DFT results

Ga₃O (space group P6₃22) by WC → density of states within about 0.2 eV of the Fermi energy 0.186 states/eV per atom
HoCsSe₂ (space group R-3m) by PET-OMat-S (machine-learned potential) → lowest optical-branch frequency at the BZ center (negative for an imaginary mode) 50.11 cm^-1
Sr₂LaNbO₆ (space group C2/m) by r²SCAN → calculated VBM–CBM gap 3.66 eV
S₂As₂O₉ (space group P2₁/c) by HSE06+D3(BJ) → cell volume per atom 13.7 Å3/atom [measured: volume = 14.13 Å³/atom (diffraction)]